At the GW (G₀W₀@PBE) level, ordered Sc0.5Al0.5N [R-3m] shows a computed VBM–CBM gap of 1.90 eV.
At the r2SCAN+rVV10 level, Al2 As4 B1 Ga1 [P-42m] shows a hole effective mass mh* harmonically averaged over directions of 0.209 mₑ.
According to GGA-PBEsol, a nanosheet of Hf2 S4 Se2 Zr1 (+3.2% uniaxial strain along a shortest lattice vector) has a VBM depth below vacuum of 6.08 eV.
According to GGA-PBE, Al2AsP [P-4m2] has a Debye temperature from elastic constants of 449.6 K.
In the lab, SrSnO3 (Pnma) shows a volume of 13.13 Å³/atom (diffraction). According to rigid-ion Morse (force field), orthorhombic strontium tin oxide [Pnma] has an atomic volume of 13.4 Å^3/atom.
According to PET-OMAD-S (machine-learned potential), cubic aluminium antimonide (+2.4% biaxial strain in the (111) plane, other dimensions held) has an E_strained − E_unstrained of 12.92 meV per atom and an average in-plane stress (σxx + σyy)/2 (tensile > 0) of 2.834 GPa.
At the EAM (force field) level, the Pt-Cu-Al compound PtCu2Al [Cmmm] (remark: doubtful: it relaxed to a cell whose proportions differ from the given one's by over 8%) shows a B0 of 127 GPa.
At the MACE-MPA-0 (machine-learned potential) level, gallium yttrium arsenide (GaYAs2) [P3m1] shows a minimum optical phonon frequency ω_min at the Γ point (imaginary modes negative) of 34.22 cm-1.
At the PET-MAD-S 1.6 (machine-learned potential) level, ordered In0.75Ga0.25P [Pmm2] (+1.5% biaxial strain in the (001) plane) shows an atomic volume of 24.6 Å^3/atom.
At the GGA-PBE level, C1 Ge1 Si2 [Cm] (remark: doubtful: it includes the strain energy of another functional's geometry) shows a formation energy per atom of 0.32 eV per atom.
At the r2SCAN+D3(BJ) level, Al3 Ga1 P2 Sb2 [P-4m2] shows an atomic volume of 24.2 Å^3/atom.
According to GGA-PBEsol, TaZn2 [Cmmm] (-1.6% uniaxial strain along [001]) has a length of lattice vector a of 3.785 Å, a lattice constant b of 12.13 Å, a lattice parameter c of 3.903 Å, a volumetric mass density of 11.55 g/cm^3, an average nearest-neighbor distance ⟨dNN⟩ of 2.719 Å and a shortest center-to-vertex distance in the Ta coordination polyhedron of 2.719 Å.